DFT results

hybrid DFT (HSE06) run on Gd₂ZrO₅ (space group No. 14) finished: calculated least direct gap = 5.48 eV, calculated band gap with spin-orbit coupling = 5.48 eV
DFT (r2SCAN) run on Ti₃SnO₈ (space group No. 65), neutral Ti vacancy defect (Vac_Ti) finished: change of the net moment by a vacancy = 0.00 μB
hybrid DFT (HSE06) run on V₂WO₆ (space group No. 136) finished: magnetic moment = 0.00 μB/atom
DFT (r2SCAN) run on KCa(CO₃)F(0001) (space group No. 187) finished: surface energy = 0.48 J/m2
r²SCAN+rVV10 run on Sc₂CuAl (space group No. 123) finished: volume = 18.1 Å³/atom
r²SCAN+rVV10 run on Sb₂N₅F₁₁ (space group No. 15) finished: bulk modulus = 16 GPa
DFT (r2SCAN) run on GaAl₂N₃ (space group No. 36) finished: calculated band gap = 3.99 eV [experimental value: GaAl2N3 (alloy, P63mc): band gap 4.87 eV (film, optical transmittance and reflectance)]
the study of a defect (r²SCAN+rVV10, along one configuration coordinate) run on Cu2CdGeTe3Se (space group Cm), Nb on Cu's site finished: width of the defect's emission band at half its height, at 300 K = 0.16 eV
r²SCAN+U+rVV10 run on K2MnCl2F4 (space group I4/mmm), (101) surface finished: semilocal electron affinity = 5.15 eV, semilocal ionisation energy = 7.54 eV
r²SCAN+rVV10 run on chalcopyrite Ga₀.₅Al₀.₅As finished: magnetic moment = 0.00 μB/atom
r²SCAN with the RPA's correction run on ordered Ge₀.₁₂₅Si₀.₈₇₅ (space group No. 215), neutral Si vacancy defect (Vac_Si) finished: energy of a vacancy of Si with the RPA's correction = 4.04 eV
r²SCAN+rVV10 run on AlTaCl8 (space group Cmcm) finished: density = 3.05 g/cm³, energy above competing phases = 23 meV/atom, cohesive energy = 3.97 eV/atom
DFT (r2SCAN) run on orthorhombic MoGe₂ finished: shear modulus = 125 GPa, Young's modulus = 301 GPa
r²SCAN, without spin-orbit coupling, over all directions run on Bi₂Te₂O₅(TeO₃)₂ (space group No. 14) finished: electron effective mass = 1.60 m_e
DFT (r2SCAN) run on Lu2Pd2Sn (space group P4/mbm), (210) surface finished: surface energy = 1.31 J/m2
DFT (r2SCAN) run on Y₁₆Al₁₅VO₄₈(111̄) (space group No. 2) finished: surface energy = 1.66 J/m2
DFT (r2SCAN) run on antiperovskite Ce3AlN (space group Pm-3m) finished: volume = 24.0 Å³/atom
HSE06+D3 run on α-GeSe (space group Pnma) finished: calculated least direct gap = 1.41 eV, calculated band gap with spin-orbit coupling = 1.35 eV, density = 5.42 g/cm³, energy above competing phases = -42 meV/atom [experimental value: smallest direct gap 1.21 eV (orthorhombic layered, 300 K, photoreflectance), band gap 1.08 eV (indirect), density 5.6 g/cm³]
r²SCAN+rVV10 run on NaNbO₃(100) (space group No. 26) finished: surface energy = 1.02 J/m2
DFT (r2SCAN) run on Y3GaSi3 (space group Cmcm) finished: density = 4.80 g/cm³, energy above competing phases = 40 meV/atom, cohesive energy = 4.96 eV/atom, states at Fermi level = 0.46 per eV per atom
r²SCAN+rVV10 run on P₄S₆ (space group No. 14) finished: shear modulus = 8 GPa, Young's modulus = 20 GPa
DFT (PBEsol) run on Pt₇Ge(111) (space group No. 225) finished: surface energy = 1.64 J/m2
r²SCAN, against HSE06's band edges run on orthorhombic Zr₃N₄, Ca in an interstitial position (Caᵢ) finished: defect's deepest level, from the nearer band edge = 0.05 eV
DFT (r2SCAN) run on ilmenite CdTiO3 (space group R-3) finished: electronic permittivity by r2SCAN = 5.18